{"formula": "HgMnRb2Cl6(100) surface", "sg": "#225", "case": "10.8 Å film", "xc": "LDA", "remark": "not the ground state", "magnetization M [μB/atom]": 0.50}
{"formula": "NiFe15", "sg": "#221", "xc": "MS-PBEl", "density of states within about 0.4 eV of the Fermi energy [states/eV per atom]": 0.870, "spin polarization near the Fermi level [%]": -16.66, "maximum local spin moment [Bohr magnetons]": 2.601}
{"formula": "Rh2CaB2(010) surface", "sg": "#70", "case": "6.9 Å film", "xc": "PBEsol", "E_surf [J m⁻²]": 1.94}
{"formula": "AgScSe2(001) surface", "sg": "#19", "case": "13.1 Å film", "xc": "LDA", "electron affinity [eV]": 5.38}
{"formula": "WNbTe4", "sg": "#164", "case": "substitutional Bi on the W site, 1 in 6", "xc": "r2SCAN-L", "density of states within about 0.4 eV of the Fermi energy [states/eV per atom]": 0.586}
{"formula": "Cd2OsC6N6", "sg": "#162", "case": "neutral Cd vacancy, 30-atom cell", "xc": "HSE06", "calculated widest DOS gap near the Fermi level EF [eV]": 2.494, "calculated HOMO-LUMO gap [eV]": 0.922, "total spin moment ms of the cell [Bohr magnetons]": 2, "maximum local spin moment [Bohr magnetons]": 0.494}
{"formula": "Mg3Pd2AuGa3", "sg": "P-62m", "case": "neutral Au-on-Ga antisite, 27-atom cell, from the pure elements", "xc": "HSE06", "remark": "doubtful: it includes the strain energy of another functional's geometry", "formation energy [eV]": 0.14}
{"formula": "TaWCo9Cu", "sg": "R3m", "case": "Ti substituting for Ta, 1 in 4", "xc": "PBEsol", "energy of substitution [eV]": -0.34}
{"formula": "PdCoO3", "sg": "#148", "case": "neutral Pd vacancy, 40-atom cell, from the pure elements", "xc": "r2SCAN", "formation energy [eV]": -0.04}
{"formula": "Pd3Se(100) surface", "sg": "#82", "case": "12.6 Å film", "xc": "HSE06", "remark": "doubtful: it includes the strain energy of another functional's geometry", "E_surf [J m⁻²]": 0.94}
{"formula": "ramsdellite TiO2", "sg": "Pnma", "case": "(100) surface, 14.1 Å film", "xc": "MS2", "electron affinity [eV]": 5.07, "observed": "TiO2 (phase not stated): electron affinity = 4.1 eV (from conduction band minimum versus vacuum)"}
{"formula": "CuNiLaSi2(100) surface", "sg": "#119", "case": "4.1 Å film", "xc": "PBEsol", "work function [eV]": 3.76}
{"formula": "Zr2Zn3", "sg": "Fdd2", "case": "(100) surface, 6.9 Å film", "xc": "r2SCAN+SOC", "calculated band gap [eV]": 0.00}
{"formula": "ZnAuNi2(100) surface", "sg": "#59", "case": "10.6 Å film", "xc": "HSE06", "work function [eV]": 4.85}
{"formula": "ordered Ta0.25Nb0.75Rh3", "sg": "#229", "xc": "MACE-MPA-0 (machine-learned potential)", "atomic volume [Å³ per atom]": 14.9}
{"formula": "dibarium germanate", "sg": "#139", "xc": "HSE06", "atomic volume [Å³ per atom]": 14.8}
{"formula": "Al4NP3", "sg": "#8", "case": "substitutional Sn on the Al site (site 3 of 4), 1 in 16", "xc": "PBEsol", "calculated widest DOS gap near the Fermi level EF [eV]": 0.356, "calculated HOMO-LUMO gap [eV]": 0.000}
{"formula": "VNbO5", "sg": "#62", "case": "substitutional P on the O site (site 4 of 4), 1 in 20", "xc": "HSE06", "a-axis lattice constant [Å]": 11.89, "cell length b [Å]": 5.560, "unit cell dimension c [Å]": 6.966, "mean shortest interatomic distance from the doping site [Å]": 2.259, "ΔV_atom/V_atom [%]": 0.916}
{"formula": "CaSnO3", "sg": "Pnma", "case": "(100) surface, 5.7 Å film", "xc": "HSE06", "calculated band gap [eV]": 3.55, "observed": "bulk CaSnO3 (Pnma): band gap = 4.6 eV (powder, diffuse reflectance)"}
{"formula": "Al3PtCo2", "sg": "#123", "xc": "r2SCAN", "atomic volume [Å³ per atom]": 12.3}
{"formula": "SnOsNbLi(110) surface", "sg": "#216", "case": "13.4 Å film", "xc": "HISS", "remark": "doubtful: it includes the strain energy of another functional's geometry", "E_surf [J m⁻²]": 2.39}
{"formula": "LiCaCoH6", "case": "(110) film, about 9 Å thick", "xc": "PBEsol", "electron affinity [eV]": 2.99}
{"formula": "CrMo8(100) surface", "sg": "#139", "case": "9.3 Å film", "xc": "SevenNet-l3i5 (machine-learned potential)", "E_surf [J m⁻²]": 3.50}
{"formula": "Ca3ZnO4", "sg": "Pmn21", "case": "N substituting for O (site 3 of 3), 1 in 16", "xc": "r2SCAN", "total spin moment ms of the cell [Bohr magnetons]": 1, "maximum local spin moment [Bohr magnetons]": 0.694}
{"formula": "W4Nb(100) surface", "sg": "#12", "case": "19.4 Å film", "xc": "r2SCAN+SOC", "work function [eV]": 4.41}
{"formula": "InCuAgY", "sg": "#216", "xc": "PBEsol", "remark": "without LO-TO splitting", "highest-frequency Γ mode without LO–TO splitting [cm⁻¹]": 176}
{"formula": "AgBr3(11-20) surface", "sg": "#166", "case": "4.2 Å film", "xc": "PBEsol", "ionization potential [eV]": 6.17}
{"formula": "NiIr2(001) surface", "sg": "#62", "case": "11.8 Å film", "xc": "LDA", "density of states within about 0.2 eV of the Fermi energy [states/eV per atom]": 1.643}
{"formula": "La2SbSe", "sg": "R-3m", "case": "(11-20) surface, 8.9 Å film", "xc": "HSEsol", "remark": "doubtful: it includes the strain energy of another functional's geometry", "E_surf [J m⁻²]": 1.02}
{"formula": "SnGe7Si4", "sg": "#6", "case": "neutral Si on the Ge site (site 1 of 7), 24-atom cell, from the pure elements", "xc": "r2SCAN", "formation energy [eV]": 0.07}
{"formula": "Pt5Y4Ca", "case": "(101) slab, about 10 Å thick ({510} on the underlying cubic axes), with Pd for the outermost Pt", "xc": "N12", "density of states within about 0.2 eV of the Fermi energy [states/eV per atom]": 0.591}
{"formula": "HfSeTe", "sg": "Pm", "xc": "rVV10", "density of states within about 0.4 eV of the Fermi energy [states/eV per atom]": 0.197}